Simulation summary

MACE-MPA-0 (machine-learned potential) run on BaSrMg2Bi4 [I4mm], (100) surface, 11.6 Å film finished: surface energy = 0.51 J m-2
r²SCAN+rVV10 run on rhombohedral Sn₂Te₃ [R3̄m], selenium on the tellurium site (3-fold site), 1/21 substitution finished: D(E) averaged from about 0.4 eV below to about 0.4 eV above E_F = 0.438 states/eV per atom
PBEsol run on tetragonal MnFe₆Pt₂Ni [P4mm], chromium on the iron site (next to 8 Fe and 4 Ni), dopant: Cr, 4.17% (remark: doubtful) finished: D(E) averaged from about 0.4 eV below to about 0.4 eV above E_F = 1.071 states/eV per atom, spin polarisation of the electronic states near the Fermi level = -24.48 %, total magnetization of the cell = 55.64 μB, largest atomic spin magnetic moment = 2.889 μB
HSE06 run on gamma-TiAl [P4/mmm], iron on the aluminum site, dopant: Fe, 25% (remark: doubtful: the cells may be in different spin or electronic states, so their differences needn't come from the stated change) finished: D(E) averaged from about 0.4 eV below to about 0.4 eV above E_F = 0.392 states/eV per atom
r2SCAN run on TbB12 [Fm-3m] finished: magnetic moment per atom = 0.45 μ_B/atom
PET-MAD-S 1.6 (machine-learned potential) run on TlCNS [Pbcm] finished: mean atomic volume = 21.8 Å³/atom
BEEF-vdW run on tetragonal MgTi₂Pt₂CuZn₂ [P4̄m2] finished: D(E) averaged from about 0.4 eV below to about 0.4 eV above E_F = 0.569 states/eV per atom
PBEsol run on tetragonal Sc₂SbTe [P4/mmm], (110) facet, 11.6 Å slab finished: WF = 3.74 eV
r2SCAN run on tetragonal V₇Ge [I4/mmm] finished: mean atomic volume = 13.4 Å³/atom
HSE06+D3(BJ) run on monoclinic HfZrSn₂S₈ [P2/m], neutral copper interstitial, supercell of 24 atoms finished: calculated energy gap between occupied and unoccupied states = 0.000 eV
WC run on orthorhombic BeCdSe₂ [Pmn2₁] finished: calculated energy band gap = 1.28 eV
r²SCAN+SOC run on La6SbTe3S2 [C2/m] finished: D(E) averaged from about 0.4 eV below to about 0.4 eV above E_F = 0.517 states/eV per atom
r2SCAN run on tetragonal Ca₄Mg₅Sc [P4/mmm], (110) facet, 8.0 Å slab finished: nearest-neighbor distance averaged over all atoms = 3.254 angstrom, slab thickness between the outermost nuclei = 5.802 angstrom, separation of the closest pair of atoms = 2.969 angstrom
MACE-MPA-0 (machine-learned potential) run on 2H-ZnSe, tungsten on the zinc site, 1/18 substitution finished: energy of substitution = 4.25 eV
PBEsol run on Y2Rh2Au [P4/mbm], (100) surface, 7.1 Å film finished: calculated energy band gap = 0.00 eV
HSE06 run on cubic LaYAg₂ [Fm3̄m], (110) facet, 5.2 Å slab (remark: doubtful: it includes the strain energy of another functional's geometry) finished: surface energy = 0.88 J m-2
r²SCAN+D3(BJ)-ATM run on PdAu7Ag4 [P-1] finished: D(E) averaged from about 0.4 eV below to about 0.4 eV above E_F = 0.262 states/eV per atom
HSE06 run on orthorhombic Gd₃InO₆ [Cmc2₁], neutral interstitial gadolinium, supercell of 40 atoms finished: calculated largest spacing between adjacent energy levels near the Fermi level = 1.785 eV, calculated energy gap between occupied and unoccupied states = 0.302 eV, total magnetization of the cell = 90 μB, largest atomic spin magnetic moment = 6.924 μB
HSE06 run on cubic MgPt₃ [Pm3̄m], (111) facet, 6.8 Å slab finished: WF = 5.05 eV
r2SCAN run on monoclinic Ga₈Ge [C2/m], tin on the gallium site (next to 8 Ga and 1 Ge), 1/24 substitution (remark: doubtful: it relaxed to a cell whose proportions differ from the given one's by over 8%) finished: D(E) averaged from about 0.4 eV below to about 0.4 eV above E_F = 0.376 states/eV per atom
PBEsol run on rhombohedral IrPd₂Sn₄ [R3̄m] (remark: without LO-TO splitting) finished: highest-frequency Γ mode without LO–TO splitting = 183 1/cm
r2SCAN run on tetragonal TaRu₂RhAl₂ [P4mm], neutral rhodium on the ruthenium site (site 2 of 4), pure-element reservoirs, 48-atom supercell finished: defect formation enthalpy ΔH_f = -0.32 eV
r2SCAN run on Pt8In2P [P4/mmm], neutral In-on-Pt antisite (site 3 of 3), 33-atom cell finished: D(E) averaged from about 0.4 eV below to about 0.4 eV above E_F = 0.285 states/eV per atom
r²SCAN+rVV10 run on monoclinic MoPt₄ [C2/m], nickel on the platinum site, 1/24 substitution finished: D(E) averaged from about 0.4 eV below to about 0.4 eV above E_F = 0.874 states/eV per atom
PBEsol+SOC run on hexagonal Y₂NiGe₃ [P6/mmm] finished: D(E) averaged from about 0.4 eV below to about 0.4 eV above E_F = 0.394 states/eV per atom
r2SCAN run on monoclinic Sr₂Pt₂AlGa₃Si₂ [C2] finished: calculated energy band gap = 0.00 eV
SOGGA run on tetragonal Pd₆AgBi [P4/mmm] finished: D(E) averaged from about 0.4 eV below to about 0.4 eV above E_F = 0.771 states/eV per atom
r2SCAN run on monoclinic InGaTe₃ [P2₁/c], (010) facet, 8.1 Å slab finished: ionisation energy = 5.59 eV
DSH run on antiferrodistortive SrTiO₃, tellurium on the titanium site, 1/8 substitution (remark: doubtful) finished: calculated largest spacing between adjacent energy levels near the Fermi level = 1.789 eV [lab value: undoped SrTiO3 (perovskite, I4/mcm): band gap 3.22 eV (single crystal, 8 K, photoluminescence)]
r2SCAN run on tetragonal Mn₄Al₁₃Si₄ [I4̄m2], iron on the manganese site, 1/8 substitution (remark: doubtful) finished: energy of substitution = 0.03 eV
GFN1-xTB (tight binding) run on hexagonal Nb₃SnS₆ [P6₃22], vanadium on the niobium site (site 2 of 2), 1/12 substitution finished: D(E) averaged from about 0.4 eV below to about 0.4 eV above E_F = 0.832 states/eV per atom
r²SCAN+SOC run on monoclinic Au₂CuSn₃ [C2/m] finished: D(E) averaged from about 0.4 eV below to about 0.4 eV above E_F = 0.352 states/eV per atom